First-principles data

| crystal | symmetry | case | theory | remark | result | experimental value |
|---|---|---|---|---|---|---|
| Lu1 O6 Sc1 Y2 | P3m1, #156 | - | DFT-PBE | - | theoretical E_gap 3.63 eV | - |
| As6 S1 Se4 Te4 | - | 2D slab, at the lattice parameters of Sb6SSe4Te4 | DFT (LDA) | doubtful: a control may not isolate what it is meant to, or may not be quite as described | hole effective mass (harmonic mean over directions) 0.883 m_0 | - |
| Pb1 S2 Sn1 | P4/mmm, #123 | sheared by +4.5% between the [110] and [001] axes | DFT-PBEsol | - | nearest-neighbor distance averaged over all atoms 2.913 Å; smallest first-neighbour distance of lead 2.913 Å; maximum first-shell bond length around lead 2.915 Å | - |
| Ti5TaC6 | C2/m | - | DFT-PBEsol | - | D_calc 6.734 g/cm3; nearest-neighbor distance averaged over all atoms 2.151 Å; cell parameter a 5.296 Å; b-axis length 9.177 Å; lattice parameter c 5.299 Å; β (conventional cell) 109.5 degrees | - |
| WO3 | Pm-3m | +1% biaxial strain in the (110) plane | CHGNet 0.3.0 (machine-learned potential) | without LO-TO splitting | top zone-centre optical mode 533 1/cm | - |
| Co5 Li1 O8 | Pmna, #53 | - | PBE+U | - | V/N 9.4 Å^3/atom | - |
| ordered In0.25Ga0.75Se | P3m1, #156 | - | PBE+D4 | - | CBM effective mass 0.09 m_0 | - |
| Se3 W1 | P4/ncc, #130 | -1.5% biaxial strain parallel to (001) | PBE+D3(BJ) | - | CBM effective mass 0.29 m_0 | - |
| α-quartz SiO2 | - | - | DFT (LDA) | - | V/N 12.3 Å^3/atom | volume 12.56 Å³/atom (diffraction) |
| B1 AlN | - | - | PBE+D3 | - | modulus of rigidity (Hill average) 226.9 GPa; VRH-averaged elastic modulus E 528.4 GPa; E − EWZ 137.1 meV atom⁻¹ | AlN (P63mc): shear modulus 137 GPa (ceramic, 298 K, hot-pressed); AlN (hexagonal, P63mc): Young's modulus 345 GPa |
| ordered Hf0.5Zr0.5O2 | I41/a, #88 | +1% [001] uniaxial strain | DFT-PBE | - | energy relative to the unstrained structure 0.716 meV atom⁻¹; uniaxial stress (tension positive) 2.391 GPa | - |
| Yb | Fm-3m | - | DFT (LDA) | - | V/N 33.9 Å^3/atom | Yb (P63/mmc): volume 41.63 Å³/atom (diffraction) |
| B2 LaZn | - | -2% biaxial strain parallel to (111) | DFT-PBE | - | lowest q = 0 optical phonon frequency ν_opt (minus sign if imaginary) 109.1 1/cm | - |
| In1 P1 | - | +2% biaxial strain parallel to (001) | GFN1-xTB (tight binding) | - | lowest q = 0 optical phonon frequency ν_opt (minus sign if imaginary) 322.1 1/cm | - |
| Ca1 O6 Pb1 Zr2 | Pmm2, #25 | - | DFT-PBEsol | doubtful | CBM effective mass 0.90 m_0 | - |
| Ba1 Mn2 O6 Sr1 | Fm-3m, #225 | - | DFT (r2SCAN) | not the ground state | net spin moment 0.62 μ_B/atom | - |